First-principles data

At the DFT (LDA) level, HfPtS4 (No. 10) (-1.5% uniaxial strain parallel to [001]) shows an effective mass of electrons of 0.43 m₀.
Experiment gives SnO2 (Pbcn) a band gap of 3.74 eV (film, optical transmission). At the DFT-PBE level, alpha-PbO2-type tin dioxide shows a theoretical energy gap of 0.99 eV.
According to DFT (LDA), Sb2STe2 (R3m) (+1% biaxial strain in the (0001) plane) (remark: without LO-TO splitting) has a highest Γ-point phonon frequency of 203 cm^-1.
At the DFT-PBEsol level, a sheet of AlFeP2S6 (+2.4% uniaxial strain along a shortest lattice vector, other dimensions held) shows an IP of 4.51 eV.